Li2TlPBr6 in R-3; DFT (r2SCAN) (remark: without LO-TO splitting); highest zone-center phonon: 327 cm-1
PtIr2Ti3 in P4/mmm, +1.2% biaxial strain in the (001) plane; DFT (r2SCAN) (remark: without LO-TO splitting); highest zone-center phonon: 304 cm-1
TaNb2Au6 in R-3m, at 6 GPa; DFT (PBEsol) (remark: without LO-TO splitting); highest zone-center phonon: 203 cm-1
ordered Sr0.5Ca0.5HgSn in P3m1; DFT (PBEsol) (remark: without LO-TO splitting); highest zone-center phonon: 173 cm-1
Ta2GaC in R-3m; DFT (PBEsol) (remark: without LO-TO splitting); highest zone-center phonon: 700 cm-1
MoHfGe in Pnma, +0.5% biaxial strain in the (010) plane; DFT (PBEsol) (remark: without LO-TO splitting); highest zone-center phonon: 308 cm-1
alpha′-InAg3 in Pm-3m, +1% uniaxial strain along [111]; HISS (remark: doubtful: the k-mesh, or the interpolation on it, may be too coarse; without LO-TO splitting); highest zone-center phonon: 146 cm-1
Fe2Ni3Ag in P4/mmm; DFT (r2SCAN) (remark: doubtful: it relaxed to a cell whose proportions differ from the given one's by over 8%; without LO-TO splitting); highest zone-center phonon: 269 cm-1
Ni2SiO4 in Fd-3m, +1.6% biaxial strain in the (110) plane, other dimensions held; DFT (r2SCAN) (remark: without LO-TO splitting); highest zone-center phonon: 803 cm-1 [lab value: unstrained Ni2SiO4 (spinel, Fd-3m): highest zone-centre phonon 849 cm⁻¹ (Raman)]
V2Mg2O7 in C2/m, -1.5% biaxial strain in the (100) plane; DFT (PBEsol) (remark: without LO-TO splitting); highest zone-center phonon: 925 cm-1
ScAlO3 in R-3; DFT (r2SCAN) (remark: without LO-TO splitting); highest zone-center phonon: 709 cm-1
Au3VSe4 in P-43m, +1.5% biaxial strain in the (110) plane, other dimensions held; hybrid DFT (HSE06) (remark: without LO-TO splitting); highest zone-center phonon: 298 cm-1